ScHfB4 in Immm by GGA-PBEsol -> volume per atom 9.8 Å^3/atom
RaSrCu4O8 in Cmmm by HSE -> volume per atom 15.4 Å^3/atom
ordered MgHg0.25Cd0.75ZnAs2 in C2/c by r²SCAN -> volume per atom 23.2 Å^3/atom
AgAlSi2AsP3 in P1 by r²SCAN -> volume per atom 20.2 Å^3/atom
c-TiS2, nonmagnetic calculation by r2SCAN+rVV10 -> volume per atom 19.3 Å^3/atom; vs experimental value: TiS2 (C2/m): volume = 39.12 Å³/atom (diffraction)
InGa3Se4 in Pnma by r2SCAN+rVV10 -> volume per atom 25.5 Å^3/atom
Cu2ZnNiO4 in C2/m by r2SCAN+U -> volume per atom 9.8 Å^3/atom
Y6TaO12 in R-3 by r²SCAN -> volume per atom 13.5 Å^3/atom